When LiSe [P6_3/mmc] is calculated with DFT (PBEsol), the elastic constant C44 is 10.40 GPa and the Poisson's ratio (Hill average) is 0.395. We ran vdW-DF-C09 on Ta2Ir [I4/mmm] and found that its volume is 16.6 Å³/atom. We ran MACE-MPA-0 (machine-learned potential) on Na2Ge2Se5 [P2_1/c] and found that its volume is 29.8 Å³/atom. In the lab, Na2Ge2Se5 (Pna21) shows a volume of 26.54 Å³/atom (293 K, diffraction). We ran DFT (PBEsol) on KNaMnCl6 [P312] and found that its elastic constant C44 is 6.38 GPa, its largest spin moment on one atom is 2.766 μB, its Poisson's ratio (Hill average) is 0.340, its longitudinal speed of sound in a polycrystal is 2.924 km/s, its transverse speed of sound in a polycrystal is 1.439 km/s and its elastic Debye temperature is 158.7 K. We ran r2SCAN0 on Ag2MgSiO4 [I-4] and found that its computed band gap is 3.38 eV. We ran r2SCAN meta-GGA on Nb3WFe2 [P4/mmm] (spins alternating (100) planes) and found that its density of states within about 0.4 eV of the Fermi level is 0.910 states/eV per atom, its largest spin moment on one atom is 1.842 μB and its energy relative to the ferromagnetic start is 73.17 meV per Fe atom. When Li2Ga2Se3Te [C2] is calculated with PBEsol+D3(BJ), the computed band gap is 2.06 eV. We ran revTPSS on Mg3Hg2S4Se [I-4m2] (remark: doubtful: it includes the strain energy of another functional's geometry) and found that its energy of formation is -0.92 eV/atom. We ran r2SCAN+rVV10 on Ta6NiAl [Pm-3] and found that its volume is 16.6 Å³/atom. We ran r2SCAN meta-GGA on GdSbO4 [I4_1/a] and found that its volume is 13.0 Å³/atom. When In2Al4PSb5 [P3m1] is calculated with HSE06 hybrid DFT, the computed smallest direct gap is 0.269 eV and the median energy of the optical transitions is 4.011 eV. We ran DFT (PBEsol) on FePd6Ni2 [Fmmm] (+2.4% biaxial strain in the (001) plane) and found that its lattice constant a is 3.912 Å, its lattice constant b is 11.28 Å, its lattice constant c is 11.11 Å, its density is 11.00 g/cm³, its mean distance to the nearest neighbour is 2.566 Å and its shortest distance from Pd to its first shell of neighbours is 2.565 Å. We ran r2SCAN meta-GGA on ZnPbH6 [R-3m] and found that its density is 6.257 g/cm³, its mean distance to the nearest neighbour is 1.794 Å, its lattice constant a is 4.409 Å, its lattice constant c is 13.18 Å and its mean distance from the Zn site to its 6 nearest neighbours is 1.688 Å. We ran HSE06 hybrid DFT on zinc tantalate (ZnTa2O6) [C2] (-2.4% biaxial strain in the (001) plane) and found that its computed band gap is 5.72 eV. When unstrained ZnTa2O6 (Pbcn) is measured, the band gap is 4.36 eV. When Pb2MgSe3 [Immm] is calculated with HSE06 hybrid DFT, the mean electron mass is 0.21 m_e. When Sr2PtCoSi2 [P-4m2] (-1.6% biaxial strain in the (001) plane) is calculated with OFR2, the density of states within about 0.2 eV of the Fermi level is 0.376 states/eV per atom, the energy relative to the unstrained cell is 5.087 meV/atom and the mean in-plane stress, positive in tension is -2.169 GPa. We ran PET-MAD-S 1.6 (machine-learned potential) on Ta5Pb [Cmmm] and found that its shear modulus (Hill average) is 54.75 GPa, its Young's modulus (Hill average) is 147.5 GPa, its Poisson's ratio (Hill average) is 0.347, its longitudinal speed of sound in a polycrystal is 3.775 km/s, its transverse speed of sound in a polycrystal is 1.827 km/s and its elastic Debye temperature is 230.0 K. We ran r2SCAN meta-GGA on In2AsP [P4/mmm] (+2.25% shear strain between [001] and [110]) and found that its mean distance to the nearest neighbour is 2.792 Å, its shortest distance from P to its first shell of neighbours is 2.792 Å and its longest distance from P to its first shell of neighbours is 2.811 Å. We ran DFT (PBEsol) on GaAl4N5 [Imm2] and found that its computed smallest direct gap is 3.087 eV. We ran r2SCAN meta-GGA on LaSc3Se6 [Imm2] and found that its mean electron mass is 0.67 m_e. When niobium dioxide (NbO2) [Fm-3m] is calculated with mBEEF, the volume is 10.2 Å³/atom. In experiments on NbO2 (I41/a), the volume is 11.71 Å³/atom (diffraction). When PbZnTe2 [C2/m] is calculated with SevenNet-0 (machine-learned potential), the bulk modulus is 21 GPa. We ran SCAN on CrFCl2 [Immm] (+1% biaxial strain in the (001) plane) and found that its hole mass (harmonic mean over directions) is 1.923 m_e and its largest spin moment on one atom is 2.880 μB. When PtAg [R-3m] is calculated with r2SCAN meta-GGA, the volume is 16.1 Å³/atom. When tungsten diarsenide (WAs2) [C2/m] (+2.4% biaxial strain in the (100) plane) is calculated with r2SCAN meta-GGA, the density of states within about 0.2 eV of the Fermi level is 0.342 states/eV per atom, the energy relative to the unstrained cell is 16.66 meV/atom and the mean in-plane stress, positive in tension is 6.510 GPa. When Y4RuNi3 [I4/mmm] (I4/mmm order with 42% unlike pairs) is calculated with OFR2, the density of states within about 0.4 eV of the Fermi level is 0.633 states/eV per atom. When chalcopyrite copper aluminum diselenide is calculated with DFT-LDA, the hole mass (harmonic mean over directions) is 0.348 m_e. When galena (lead(II) sulfide) [Fm-3m] (+1% biaxial strain in the (110) plane, other dimensions held) is calculated with PBEsol+SOC (remark: doubtful: the gap is so narrow that the bands may be crossed or inverted), the computed band gap is 0.14 eV. Experiment gives unstrained PbS (cubic, Fm-3m) a band gap of 0.41 eV (298 K). We ran HSE06 hybrid DFT on NiAg2Mn2O6 [R-3] (remark: not the ground state) and found that its net moment is 0.73 μB/atom. When NbWAgCu [Pmm2] is calculated with r2SCAN meta-GGA, the density is 11.90 g/cm³, the mean distance to the nearest neighbour is 2.701 Å, the lattice constant a is 2.718 Å, the lattice constant b is 4.560 Å, the lattice constant c is 5.044 Å and the mean distance from the Ag site to its 12 nearest neighbours is 2.815 Å. We ran BEEF-vdW on C10H8BI2N2 [P-1] and found that its bulk modulus is 7 GPa. We ran PET-OMat-S (machine-learned potential) on W3Ni4 [I4/mmm] (remark: without LO-TO splitting) and found that its top optical phonon is 253 cm-1.